First-principles data

* KLiCu2Se2 (potassium lithium copper selenide) [C2/m]: HSE06 mass density 4.603 g/cm3, nearest-neighbor distance averaged over all atoms 2.641 Å, mean bond length at the Li site for 12-fold coordination 2.799 Å
* CaSc2Ir3 intermetallic [P4/mmm]: HSE06 cell volume per atom 17.5 Å^3/atom
* Mo3N2 [R-3c]: HSE06 formation energy -0.26 eV per atom
* Ca2YS3 (calcium yttrium sulfide) [P-3m1]: optB88-vdW DOS near E_F (about ±0.2 eV) 0.227 states/eV per atom
* chalcopyrite magnesium silicon arsenide, biaxially strained by -3% in the (110) plane, cell otherwise fixed: HSE06 calculated energy gap 1.63 eV; vs experimental value: unstrained MgSiAs2 (I-42d): band gap = 1.83 eV
* Y5C (yttrium carbide) [R-3m]: r2SCAN+D3(BJ) lowest zone-center optical phonon frequency (negative if imaginary) 27.49 cm-1
* SrPt2GaAl intermetallic [I-4m2]: LAK formation energy -1.00 eV per atom
* LiYS2 (lithium yttrium sulfide) [P4/mmm]: vdW-DF-cx cell volume per atom 19.9 Å^3/atom
* Y2AuPd intermetallic [Fm-3m], same cell size and shape as Y2RhPd: PBEsol total EPC strength λ 0.705, electron MFP at 300 K 4.354 nm
* Ba2LaRuO6 (barium lanthanum ruthenium oxide) [R-3], (0001) biaxial strain, ε = -0.75%: HLE17 (remark: not the ground state) net magnetic moment μ 0.30 Bohr magnetons per atom
* Sc2Ru3Ga [Cmmm], on the lattice of Sc2Ru3Sn: OFR2 DOS near E_F (about ±0.2 eV) 0.995 states/eV per atom
* PtSe (platinum selenide) [R3m], (0001) biaxial strain, ε = +3%: PBEsol lowest zone-center optical phonon frequency (negative if imaginary) 76.18 cm-1
* SrAuSi [P63/mmc]: HISS DOS near E_F (about ±0.2 eV) 0.568 states/eV per atom
* SrMgS2O8 [R-3], on the lattice of BaMgS2O8: HSE06 calculated energy gap 7.65 eV
* HgGaCl (mercury gallium chloride) [P3m1]: LDA (VWN) directionally averaged hole effective mass (harmonic mean) 0.573 m0
* nickel monosilicide [Fm-3m]: BEEF-vdW DOS near E_F (about ±0.2 eV) 0.593 states/eV per atom, average electron speed at the Fermi level 8.044 10⁵ m/s, energy per atom referenced to the Pnma structure 506.3 meV/atom
* CdZn2Se2Te [P3m1]: MN12-SX calculated minimum direct energy gap 0.708 eV
* W3Pt6CoCu2 [Cmmm]: optB88-vdW net magnetic moment μ 0.20 Bohr magnetons per atom
* germanium disulfide [P3_121], (0001) biaxial strain, ε = +0.75%: PBEsol calculated minimum direct energy gap 1.807 eV
* Sc4MoAl3 intermetallic [I4/mmm]: PET-OMat-S (machine-learned potential) C44 74.38 GPa, ν_VRH 0.285, isotropic aggregate V_P 5.968 km s⁻¹, polycrystalline transverse sound velocity 3.272 km s⁻¹, Debye characteristic temperature from elastic data 405.5 K
* YScInN3 (yttrium scandium indium nitride) [P3m1], (10-10) biaxial strain, ε = -1.5%: LAK calculated minimum direct energy gap 2.538 eV
* CrTiSi3C5 [P3m1]: LDA net magnetic moment μ 0.20 Bohr magnetons per atom
* Be3CdZn3S7 (beryllium cadmium zinc sulfide) [R3m]: HSE06 (remark: doubtful: it includes the strain energy of another functional's geometry) formation energy -0.92 eV per atom
* TiO [P-62m], +3% biaxial strain in the (0001) plane: GFN1-xTB (tight binding) DOS near E_F (about ±0.2 eV) 1.016 states/eV per atom, mean in-plane stress σ_∥ (positive = tensile) 9.466 GPa